DFT results

When PbTi₂GeO₆ (space group P4mm, no. 99) is calculated with rev-vdW-DF2, the calculated direct band gap is 2.504 eV. We ran DFT-PBEsol on Si₃CGe₂ (space group P3m1, no. 156) (-1% biaxial strain in the (10-10) plane) and found that its average volume per atom is 17.1 Å³ per atom. When rock-salt YS (space group Fm3̄m, no. 225) is calculated with DFT (LDA), the single-crystal elastic constant C44 is 25.27 GPa. Measurements on it find a C44 of 30 GPa. We ran DFT-PBE on Ge₂SiC (space group R3m, no. 160) (at 4 GPa) and found that its lattice parameter along the a axis is 3.401 Å, its calculated density is 4.970 g cm⁻³, its average nearest-neighbor distance ⟨dNN⟩ is 2.106 Å, its shortest center-to-vertex distance in the Ge coordination polyhedron is 2.028 Å, its longest center-to-vertex distance in the Ge coordination polyhedron is 2.378 Å and its relative volume change is -4.794 %. When Cu₃Cd (space group Pmmm, no. 47) is calculated with RPBE, the calculated bandgap is 0.00 eV. When Al₂NP (space group Cm, no. 8) is calculated with DFT-PBEsol (remark: without LO-TO splitting), the top zone-centre optical mode is 637 cm⁻¹. We ran PET-OMAD-S (machine-learned potential) on HfTa₃Si₄ (space group Pm, no. 6) and found that its formation enthalpy is -0.62 eV/atom. When Mg₂Cd₂S₃Se (space group Cmmm, no. 65) (+1% biaxial strain in the (010) plane) is calculated with PET-OMAD-S (machine-learned potential), the lowest zone-center optical phonon frequency (negative if imaginary) is 50.76 cm⁻¹. When Sr₄V₃O₁₀ (space group I4/mmm, no. 139) (+1% biaxial strain in the (001) plane) is calculated with SevenNet-l3i5 (machine-learned potential), the ΔE vs. the undeformed cell is 1.261 meV per atom and the average of the two in-plane principal stresses (tension taken as positive) is 1.605 GPa. We ran SevenNet-l3i5+D3(BJ) (machine-learned potential) on Mg2LaTaO6 (space group C2/m) and found that its VRH shear modulus G is 40.17 GPa, its VRH Young's modulus is 108.8 GPa, its polycrystalline Poisson's ratio ν (Hill average) is 0.355, its longitudinal wave velocity of the polycrystalline aggregate is 5.572 km/s, its isotropic aggregate VS is 2.644 km/s and its Debye temperature ΘD from the average sound velocity is 372.6 K. When Sr₂ZrSnO₆ (space group I4/m, no. 87) (at 6 GPa) is calculated with DFT-PBE, the effective mass of electrons is 0.52 m_e. When Na₂LiClBr₂ (space group P3m1, no. 156) (-2% biaxial strain in the (0001) plane) is calculated with GLLB-SC, the calculated bandgap is 7.87 eV. We ran LAK on Mn₃Fe₃Sn₂ (space group P4mm, no. 99) and found that its total magnetic moment per atom is 2.46 μ_B/atom. When In2GaAs3 (space group I-4m2) is calculated with DFT-PBEsol, the average volume per atom is 26.3 Å³ per atom. When a freestanding sheet of PbSnSe₃ is calculated with DFT-PBE (remark: doubtful), the work function Φ is 5.72 eV. We ran DFT-PBEsol on thortveitite-type Mg2As2O7 (space group C2/m) (+1.6% uniaxial strain along [100]) and found that its longest center-to-vertex distance in the Mg coordination polyhedron is 2.198 Å and its average Poisson strain is -0.471 %. We ran DFT-PBEsol on L12 MnZn₃ (space group Pm3̄m, no. 221) (no spin) and found that its calculated bandgap is 0.00 eV. When La2ScAlO6 (space group C2/m) is calculated with DFT-r2SCAN, the shortest center-to-vertex distance in the La coordination polyhedron is 2.390 Å and the longest center-to-vertex distance in the La coordination polyhedron is 2.535 Å. We ran DFT-r2SCAN on LiPd₂Sn (space group Fm3̄m, no. 225) and found that its average volume per atom is 15.7 Å³ per atom. In experiments on it, the volume is 15.36 Å³/atom (diffraction). We ran r²SCAN+rVV10 on TiWS3Se (space group P3m1) (remark: doubtful) and found that its D(E) averaged from about 0.2 eV below to about 0.2 eV above EF is 0.118 states/eV per atom. We ran DFT-PBEsol on PbZrO3 (space group P4mm) (-0.75% biaxial strain in the (001) plane) and found that its εzz (z normal to the (001) plane) is 0.878 %. We ran HSE06@PBE on YAlN₂ (space group C2, no. 5) and found that its calculated bandgap is 3.13 eV. We ran DFT-PBEsol on FeCoB (space group Ima2, no. 46) (-1.5% biaxial strain in the (001) plane) (remark: doubtful) and found that its D(E) averaged from about 0.2 eV below to about 0.2 eV above EF is 0.754 states/eV per atom. When ZrPtGe₂ (space group Pmn2₁, no. 31) (+4.5% shear strain between [010] and [100]) is calculated with DFT-PBE, the average nearest-neighbor distance ⟨dNN⟩ is 2.574 Å, the shortest center-to-vertex distance in the Ge coordination polyhedron is 2.522 Å and the longest center-to-vertex distance in the Ge coordination polyhedron is 3.261 Å. We ran PBE+D3(BJ) on ordered Al₀.₂₅Ga₀.₇₅As (space group Cc, no. 9) and found that its calculated bandgap is 0.87 eV. As measured, Al0.25Ga0.75As (alloy, F-43m) has a band gap of 1.81 eV (film, 300 K, direct, reflectivity). We ran BLYP on LaB6 (space group Pm-3m) and found that its polycrystalline Poisson's ratio ν (Hill average) is 0.197, its longitudinal wave velocity of the polycrystalline aggregate is 8.487 km/s, its isotropic aggregate VS is 5.215 km/s and its Debye temperature ΘD from the average sound velocity is 783.0 K. Measurements on it find a Poisson's ratio of 0.2 and a Debye temperature of 468 K (from resistivity below 300 K, all phonon modes considered). We ran DFT-PBEsol on a freestanding sheet of WReO₆ (+0.5% biaxial strain in its plane) (remark: doubtful) and found that its D(E) averaged from about 0.2 eV below to about 0.2 eV above EF is 0.242 states/eV per atom. We ran GW (G0W0 from LDA) on fluorite ZrO₂ and found that its calculated bandgap is 5.03 eV. Measurements on it find a band gap of 5.8 eV (cubic fluorite, indirect). We ran DFT-PBE on MgNi4S8 (space group R-3m) and found that its lattice parameter along the a axis is 6.745 Å, its unit-cell edge length c is 17.99 Å, its calculated density is 3.624 g cm⁻³ and its average nearest-neighbor distance ⟨dNN⟩ is 2.301 Å. We ran DFT-r2SCAN on MgMn₆Sn₆ (space group P6/mmm, no. 191) (no spin) (remark: doubtful) and found that its D(E) averaged from about 0.4 eV below to about 0.4 eV above EF is 1.448 states/eV per atom. When ordered Sn₀.₅Si₂.₅N₄ (space group Pm, no. 6) is calculated with PET-OMat-S+D3(BJ) (machine-learned potential), the lowest zone-center optical phonon frequency (negative if imaginary) is 101.4 cm⁻¹. When AgLiCu₂Te₂ (space group P3̄m1, no. 164) is calculated with PET-OMAD-S (machine-learned potential), the single-crystal elastic constant C44 is 10.44 GPa, the polycrystalline Poisson's ratio ν (Hill average) is 0.392, the longitudinal wave velocity of the polycrystalline aggregate is 3.248 km/s, the isotropic aggregate VS is 1.368 km/s and the Debye temperature ΘD from the average sound velocity is 173.3 K.